{"compound": "cobalt vanadium oxide CoVO4", "space_group": "Cmcm, #63", "system": "substitutional As on the O site (2-fold site), on 1 of 24 sublattice sites", "method": "DFT-PBEsol", "lattice constant a [Å]": 5.466, "lattice constant b [Å]": 8.390, "lattice constant c [Å]": 5.934, "mean distance from the doped site to its 2 nearest neighbours [Å]": 1.882, "change in volume per atom [%]": 7.691}
{"compound": "strontium cobalt germanide SrCoGe2", "space_group": "R-3m, #166", "method": "DFT-r2SCAN", "lattice constant a [Å]": 4.041, "lattice constant c [Å]": 17.07}
{"compound": "intermetallic Mg2Sc2Au3Zn", "space_group": "P-4m2, #115", "system": "substitutional In on the Mg site, on 1 of 8 sublattice sites", "method": "DFT-r2SCAN", "lattice constant a [Å]": 4.692, "lattice constant c [Å]": 6.629, "mean distance from the doped site to its 8 nearest neighbours [Å]": 2.945, "change in volume per atom [%]": 0.466}
{"compound": "MgSe2", "space_group": "Pnnm", "method": "DFT-r2SCAN", "lattice constant a [Å]": 5.251, "lattice constant b [Å]": 6.489, "lattice constant c [Å]": 4.089}
{"compound": "manganese tantalum oxide Mn2Ta2O7", "space_group": "C2/m, #12", "method": "DFT-HSE06", "remark": "not the ground state", "lattice constant a [Å]": 6.572, "lattice constant b [Å]": 9.109, "lattice constant c [Å]": 5.383, "density [g/cm³]": 6.120, "mean distance to the nearest neighbour [Å]": 1.905, "β of the conventional cell [°]": 100.6}
{"compound": "cobalt aluminum silicide Co2AlSi2", "space_group": "P-3m1, #164", "system": "substitutional Mg on the Si site, dopant: Mg, 25%", "method": "DFT-r2SCAN", "lattice constant a [Å]": 3.937, "lattice constant c [Å]": 4.761, "mean distance from the doped site to its 11 nearest neighbours [Å]": 2.684, "change in volume per atom [%]": 6.196}
{"compound": "CaMnCl6", "space_group": "C2", "method": "r2SCAN+rVV10", "lattice constant a [Å]": 6.464, "lattice constant b [Å]": 11.24, "lattice constant c [Å]": 6.065, "density [g/cm³]": 2.487, "mean distance to the nearest neighbour [Å]": 2.333, "β of the conventional cell [°]": 111.2}
{"compound": "calcium iridium oxide Ca4IrO6", "space_group": "R-3c, #167", "system": "substitutional vanadium on the Ir site, on 1 of 4 sublattice sites", "method": "DFT-r2SCAN", "lattice constant a [Å]": 9.278, "lattice constant c [Å]": 11.16, "mean distance from the doped site to its 6 nearest neighbours [Å]": 1.896, "change in volume per atom [%]": -0.754}
{"compound": "FeCoB2", "space_group": "Amm2", "system": "Ni substituting for Co, under +2% of biaxial strain in the (100) plane (on the ordered crystal's own axes), 16.7% Ni", "method": "DFT-PBEsol", "lattice constant a [Å]": 2.941, "lattice constant b [Å]": 2.887, "lattice constant c [Å]": 7.401, "mean distance from the doped site to its 7 nearest neighbours [Å]": 2.149, "change in volume per atom [%]": 0.118}
{"compound": "intermetallic Fe6Co4PtNi", "space_group": "Amm2, #38", "method": "DFT-PBEsol", "lattice constant a [Å]": 2.690, "lattice constant b [Å]": 6.317, "lattice constant c [Å]": 16.10}
{"compound": "Cd6SSe2Te3", "space_group": "Pmm2, #25", "system": "substitutional Cl on the Se site, on 1 of 4 sublattice sites", "method": "DFT-r2SCAN", "lattice constant a [Å]": 4.494, "lattice constant b [Å]": 13.56, "lattice constant c [Å]": 6.256, "mean distance from the doped site to its 4 nearest neighbours [Å]": 2.842, "change in volume per atom [%]": 1.551}
{"compound": "Zr2Si (dizirconium silicide)", "space_group": "I4/mcm, #140", "method": "DFT-r2SCAN", "lattice constant a [Å]": 6.635, "lattice constant c [Å]": 5.289, "density [g/cm³]": 6.006, "mean distance to the nearest neighbour [Å]": 2.768, "mean distance from Zr to its 15 nearest neighbours [Å]": 3.215, "lab value": "a = 6.609 Å (tetragonal), density = 6 g/cm³ (C16)"}
{"compound": "intermetallic Co3Ni3Cu4", "space_group": "P3m1, #156", "method": "DFT-r2SCAN", "lattice constant a [Å]": 2.481, "lattice constant c [Å]": 20.47}
{"compound": "Pd7GaAs2Te2", "space_group": "I4/mmm, #139", "system": "substitutional I on the Te site, on 1 of 4 sublattice sites", "method": "DFT-r2SCAN", "lattice constant a [Å]": 3.944, "mean distance from the doped site to its 5 nearest neighbours [Å]": 2.798, "change in volume per atom [%]": 0.622}
{"compound": "lanthanum tungsten molybdenum carbide La2WMoC3", "space_group": "Cm, #8", "method": "DFT-r2SCAN", "lattice constant a [Å]": 12.51, "lattice constant b [Å]": 3.461, "lattice constant c [Å]": 6.012, "density [g/cm³]": 8.521, "mean distance to the nearest neighbour [Å]": 2.217, "β of the conventional cell [°]": 117.3}
{"compound": "MgRh2NiC", "space_group": "P4/mmm", "method": "DFT-r2SCAN", "lattice constant a [Å]": 4.045, "lattice constant c [Å]": 3.763}
{"compound": "intermetallic TaCr2", "space_group": "Fd-3m, #227", "system": "substitutional Pt on the Ta site, on 1 of 8 sublattice sites", "method": "DFT-r2SCAN", "lattice constant a [Å]": 6.866, "mean distance from the doped site to its 16 nearest neighbours [Å]": 2.862, "change in volume per atom [%]": -1.170}
{"compound": "Eu2PI", "space_group": "R-3m, #166", "method": "DFT-PBEsol", "lattice constant a [Å]": 4.269, "lattice constant c [Å]": 22.25, "lab value": "a = 4.445, c = 23.126 Å"}
{"compound": "HgZn7SeTe7", "space_group": "Pm, #6", "method": "DFT-r2SCAN", "lattice constant a [Å]": 7.483, "lattice constant b [Å]": 4.314, "lattice constant c [Å]": 14.20}
{"compound": "Rb2ZrClBr5", "space_group": "I4mm, #107", "system": "substitutional S on the Cl site, on 1 of 4 sublattice sites", "method": "DFT-r2SCAN", "lattice constant a [Å]": 7.610, "lattice constant c [Å]": 10.56, "mean distance from the doped site to its nearest neighbour [Å]": 2.447, "change in volume per atom [%]": 0.068}
{"compound": "Cu3Nb2O8", "space_group": "P-1", "method": "DFT-r2SCAN", "remark": "not the ground state", "lattice constant a [Å]": 5.184, "lattice constant b [Å]": 5.468, "lattice constant c [Å]": 6.038, "density [g/cm³]": 5.592, "mean distance to the nearest neighbour [Å]": 1.902, "shortest distance between two atoms [Å]": 1.853, "lab value": "a = 5.186, b = 5.487, c = 6.018 Å (triclinic, 300 K, neutron powder diffraction, on the paper's own axes)"}
{"compound": "intermetallic MnPd7", "space_group": "Fm-3m, #225", "system": "substitutional Cu on the Pd site (next to 12 Pd), on 1 of 28 sublattice sites", "method": "DFT-PBEsol", "remark": "not the ground state", "lattice constant a [Å]": 7.724, "mean distance from the doped site to its 12 nearest neighbours [Å]": 2.708, "change in volume per atom [%]": -0.665}
{"compound": "wurtzite CdTe", "space_group": "P63mc", "system": "Co substituting for Cd, 1 in 18", "method": "DFT-r2SCAN", "lattice constant a [Å]": 4.607, "lattice constant c [Å]": 7.562, "mean distance from the doped site to its 4 nearest neighbours [Å]": 2.627, "change in volume per atom [%]": -1.503}
{"compound": "intermetallic Hf4Zr2CoBi2", "space_group": "Amm2, #38", "method": "DFT-r2SCAN", "lattice constant a [Å]": 3.637, "lattice constant b [Å]": 13.59, "lattice constant c [Å]": 7.837, "density [g/cm³]": 11.78, "mean distance to the nearest neighbour [Å]": 2.823, "mean distance from Hf to its 2 nearest neighbours [Å]": 2.686}